First-principles data

NiPtGe₂ (Pmc2₁, #26)
functional: DFT (PBE)
electronic DOS in a window of about ±0.2 eV centered on the Fermi energy: 0.299 states/eV per atom

AlInSc₂N₄ (Cmmm, #65), -1% [100] uniaxial strain
functional: DFT (PBE)
atomic volume: 11.1 Å³ per atom

Al₂GaInO₆ (R3, #146), -1% (10-10) biaxial strain
functional: DFT (PBE)
c: 13.44 Å
density: 5.553 g/cc
nearest-neighbor distance averaged over all atoms: 1.929 Å
minimum first-shell distance around O: 1.886 Å
longest O bond length in the first coordination shell: 2.307 Å
ε⊥ (normal to the (10-10) plane): 0.769 %

In₂Ba₃O₆ (I4/mmm, #139), -2.4% (100) biaxial strain
functional: DFT (PBEsol)
density: 6.578 g/cc
nearest-neighbor distance averaged over all atoms: 2.231 Å
longest Ba bond length in the first coordination shell: 2.755 Å
ε⊥ (normal to the (100) plane): 2.593 %

YIn2GaO6 (R3)
functional: DFT (PBE)
computed minimum direct band gap: 2.212 eV

cadmium germanium diarsenide (CdGeAs₂) (Cm, #8)
functional: DFT (PBEsol)
atomic volume: 25.7 Å³ per atom

pseudobrookite magnesium dititanate, +0.5% (001) biaxial strain
functional: DFT (PBE)
atomic volume: 11.7 Å³ per atom
experiment: unstrained MgTi2O5 (Cmcm): volume = 11.37 Å³/atom (diffraction)

MgZnSn2O6 (R3)
functional: DFT (r2SCAN)
E_form: -2.02 eV/atom

Ti₄C₃N (R-3m, #166), +1.2% (0001) biaxial strain
functional: DFT (PBEsol)
atomic volume: 9.9 Å³ per atom

BiCuSCl₂ (Cmcm, #63)
functional: PBE+D3(BJ)
remark: doubtful
mh* (harmonic average over directions): 1.138 m_e

Bi₂TiS₆ (Fdd2, #43)
functional: DFT (LDA)
remark: doubtful: it relaxed to a cell whose proportions differ from the given one's by over 8%
atomic volume: 27.8 Å³ per atom

NbRuO₄ (Cmmm, #65)
functional: BLYP
magnetic moment per atom: 0.15 Bohr magnetons per atom

fluorite-type cobalt disilicide (Fm-3m, #225)
functional: GFN1-xTB (tight binding)
atomic volume: 13.7 Å³ per atom
experiment: volume = 12.87 Å³/atom (diffraction)

potassium tetrafluorocuprate(II) (K₂CuF₄) (I4/mmm, #139)
functional: DFT (PBEsol)
remark: not the ground state
largest single-site spin moment (m_max): 0.385 Bohr magnetons

MoW₂Si₆ (C222, #21), biaxially strained by -3% in the (010) plane, cell otherwise fixed
functional: HSE03
remark: doubtful: so small a gap may close between the k-points
computed band gap Eg: 0.03 eV

dicopper oxide (Cu₂O) (Pn-3m, #224), +0.8% (001) biaxial strain
functional: rigid-ion Morse (force field)
min. optical phonon freq. at Γ (imag. as negative): -42.12 cm⁻¹

Ti7Nb2 (P-6m2)
functional: DFT (PBE)
E_form: 0.04 eV/atom

Cr3Ge (Pm-3n), -1% uniaxial strain along [110]
functional: DFT (PBEsol)
electronic DOS in a window of about ±0.2 eV centered on the Fermi energy: 0.740 states/eV per atom
elastic strain energy: 1.318 meV/atom
uniaxial stress (tension positive): -3.651 GPa

Au2AlSn (P-6m2), -2.25% uniaxial strain along [0001], other dimensions held
functional: revPBE
computed band gap Eg: 0.00 eV

AuLa₄LiO₈ (Cmmm, #65), +3% [001] uniaxial strain
functional: DFT (PBEsol)
atomic volume: 14.7 Å³ per atom
experiment: unstrained AuLa4LiO8 (Cmmm): volume = 14.80 Å³/atom (diffraction)

AlGa₂Sb₃ (P3m1, #156), biaxially strained by +2% in the (10-10) plane, cell otherwise fixed
functional: DFT (PBEsol)
computed band gap Eg: 0.00 eV

Cu₃Co₃Fe₂ (P4mm, #99)
functional: SevenNet-0 (machine-learned potential)
bulk modulus K: 162 GPa

Pb2NiB2O6 (P21/c)
functional: PBE+U
E_form: -2.06 eV/atom

SnSi₂CGe₂ (I-4m2, #119)
functional: DFT (r2SCAN)
atomic volume: 19.1 Å³ per atom

AcH2 (Fm-3m), -1.5% uniaxial strain along [111]
functional: DFT (r2SCAN)
atomic volume: 17.1 Å³ per atom

LiBiO3 (C2/m)
functional: PBE0@PBE
computed band gap Eg: 3.08 eV
experiment: LiBiO3 (Pccn): band gap = 1.63 eV

PtMnTe₂ (Imm2, #44), +3.6% (001) biaxial strain
functional: DFT (PBE)
electronic DOS in a window of about ±0.2 eV centered on the Fermi energy: 0.623 states/eV per atom
spin polarization near EF: -16.72 %
largest single-site spin moment (m_max): 3.939 Bohr magnetons

ordered AlP₀.₅As₀.₅ (Pmn2₁, #31)
functional: DFT (PBEsol)
min. optical phonon freq. at Γ (imag. as negative): 71.62 cm⁻¹
mean clamped-ion dielectric constant: 8.989
polarization-averaged long-wavelength refractive index: 2.998

ZnY₂O₄ (R3m, #160)
functional: DFT (PBE)
cell parameter a: 3.658 Å
c: 26.74 Å
density: 4.939 g/cc
nearest-neighbor distance averaged over all atoms: 2.120 Å
minimum first-shell distance around Y: 2.114 Å
longest Y bond length in the first coordination shell: 2.376 Å

ordered Hg₀.₅Cd₀.₅Se (P6₃mc, #186)
functional: DFT (PBEsol)
bulk modulus K: 52 GPa

CdMnSeTe (P3m1)
functional: DFT (PBE)
magnetic moment per atom: 1.25 Bohr magnetons per atom

InScLa₂O₆ (P2₁/c, #14), biaxially strained by +2.4% in the (001) plane, cell otherwise fixed
functional: HSEsol
computed band gap Eg: 5.48 eV